Crystal, Symmetry, Method, Remark, Result, measured
tetragonal CuAlS2, P42/m, WC, doubtful: it relaxed to a cell whose proportions differ from the given one's by over 8%, incompressibility 21 GPa, "CuAlS2 (I-42d): bulk modulus 99 GPa (300 K, X-ray diffraction under pressure)"
orthorhombic Rb2FeO4, Cmcm, PBE0, -, total magnetic moment per atom 0.3 μ_B/atom, -